Compound & Space group & System & Method & Remark & Result & experimental value \\
\hline
L11 CuPt & R$\bar{3}$m & - & r²SCAN & doubtful & density of states within about 0.2 eV of the Fermi level 0.392 states/eV per atom & - \\
L12 Ir$_{3}$Ta & - & - & PBEsol & - & density of states within about 0.2 eV of the Fermi level 0.361 states/eV per atom; mean Fermi velocity 6.129 10⁵ m/s; shear modulus (Hill average) 227.9 GPa; Young's modulus (Hill average) 564.2 GPa; elastic constant C11 585.9 GPa; elastic constant C12 245.3 GPa & - \\
rock salt hafnium monocarbide & Fm$\bar{3}$m & at 4 GPa & PBEsol & - & density of states within about 0.2 eV of the Fermi level 0.144 states/eV per atom; shear modulus (Hill average) 201.7 GPa; Young's modulus (Hill average) 484.9 GPa; elastic constant C11 592.1 GPa; elastic constant C12 111.0 GPa; elastic constant C44 179.2 GPa & HfC (B1 NaCl, Fm-3m) at ambient pressure: shear modulus 195 GPa (298 K), C11 500 GPa (298 K), C12 114 GPa (298 K); HfC (Fm-3m) at ambient pressure: C44 180 GPa; HfC (rock salt, Fm-3m) at ambient pressure: Young's modulus 424 GPa \\
CsCl-type AgLi & Pm$\bar{3}$m & - & LAK & - & density of states within about 0.2 eV of the Fermi level 0.294 states/eV per atom; mean Fermi velocity 10.39 10⁵ m/s & - \\
BaCd$_{2}$Sb$_{2}$ & P$\bar{3}$m1 & - & PBE & doubtful & density of states within about 0.2 eV of the Fermi level 0.043 states/eV per atom & - \\
NaCl-type scandium monosulfide & - & - & LDA (VWN) & - & density of states within about 0.2 eV of the Fermi level 0.511 states/eV per atom; mean Fermi velocity 7.442 10⁵ m/s; Drude plasma energy (mean over directions) 6.750 eV; resistivity times mean free path, ρλ (mean over directions) 8.505 10⁻¹⁶ Ω m² & - \\
ordered Ta$_{0.5}$Nb$_{0.5}$W & Pmmm & - & PBEsol & - & density of states within about 0.2 eV of the Fermi level 0.659 states/eV per atom; mean Fermi velocity 6.965 10⁵ m/s; shear modulus (Hill average) 81.97 GPa; Young's modulus (Hill average) 222.4 GPa; Poisson's ratio (Hill average) 0.357; longitudinal speed of sound in a polycrystal 4.769 km/s & - \\
Pt (platinum) & Fm$\bar{3}$m & - & r²SCAN & - & density of states within about 0.2 eV of the Fermi level 1.756 states/eV per atom; mean Fermi velocity 4.400 10⁵ m/s; Drude plasma energy (mean over directions) 8.831 eV; resistivity times mean free path, ρλ (mean over directions) 3.605 10⁻¹⁶ Ω m² & plasma energy 5.15 eV (Drude fit by eye to infrared optical constants) \\
Ga$_{3}$Pt & Pm$\bar{3}$n & - & PBEsol & - & density of states within about 0.2 eV of the Fermi level 0.393 states/eV per atom & - \\
BaGe (barium monogermanide) & Cmcm & - & r²SCAN & - & density of states within about 0.2 eV of the Fermi level 0.222 states/eV per atom; mean Fermi velocity 3.709 10⁵ m/s; Drude plasma energy (mean over directions) 1.823 eV; resistivity times mean free path, ρλ (mean over directions) 72.08 10⁻¹⁶ Ω m² & - \\
GaGeLi & P6$_{3}$mc & - & PBEsol & doubtful & density of states within about 0.2 eV of the Fermi level 0.079 states/eV per atom & - \\
Ta$_{2}$Si (ditantalum silicide) & I4/mcm & at 4 GPa & WC & - & density of states within about 0.2 eV of the Fermi level 0.545 states/eV per atom & - \\